Calculated properties

ordered Rb₀.₂K₀.₈F (C2/m, No. 12) / hybrid DFT (HSE06) / Voigt–Reuss–Hill shear modulus 16.72 GPa / polycrystalline Young's modulus (Hill) 42.36 GPa / Poisson's ratio (Voigt–Reuss–Hill average) 0.267 / polycrystalline longitudinal sound velocity 4.343 km/s / isotropic aggregate V_S 2.450 km/s / Debye temperature from elastic wave velocities 298.5 K
AlGaZnS₂O₂ (C2, No. 5) / DFT (PBEsol) / polycrystalline longitudinal sound velocity 5.472 km/s / isotropic aggregate V_S 2.979 km/s / Debye temperature from elastic wave velocities 390.8 K
Cu2ZrSTe2 (C2/m) / AM05 (remark: doubtful: it includes the strain energy of another functional's geometry) / formation energy per atom -0.63 eV/atom
zinc-blende Si₀.₅Ge₀.₅, +2.25% uniaxial strain along [110], other dimensions held / WC (remark: without LO-TO splitting) / highest optical phonon frequency at Γ 404 cm-1; vs observed: Si0.5Ge0.5 (diamond-type random alloy, Fd-3m): highest zone-centre phonon 490 cm⁻¹ (film, 300 K, Raman scattering)
W₃Ti₃Ge₂Si (P6̄2m, No. 189) / r2SCAN-L / formation energy per atom -0.35 eV/atom
Mn₂SrP₂ (P3̄m1, No. 164), on the lattice of CaMn2P2 / DFT (PBEsol) / lowest zone-center optical phonon frequency (negative if imaginary) 163.1 cm-1
V₃TaSi₂C₂ (P3m1, No. 156) / MACE-MPA-0 (machine-learned potential) / lowest zone-center optical phonon frequency (negative if imaginary) 89.72 cm-1
HfK₂F₄BrCl (Cm, No. 8) / vdW-DF3-opt1 / CBM effective mass 3.07 m₀
ordered Ga₀.₄Sc₀.₄Al₀.₂N (R3m, No. 160), at 3 GPa / r2SCAN+D3(BJ)-ATM / computed E_g^dir 1.798 eV
GaCdZr₄ (I422, No. 97) / r2SCAN+SOC / N(E) within ~0.2 eV of E_F 1.019 states/eV per atom
InMgBr₂Cl (P4/mmm, No. 123) / SevenNet-0 (machine-learned potential) / formation energy per atom -1.31 eV/atom
Ag₄Lu₃LaO₄ (I4mm, No. 107) / MACE-MPA-0 (machine-learned potential) / formation energy per atom -2.15 eV/atom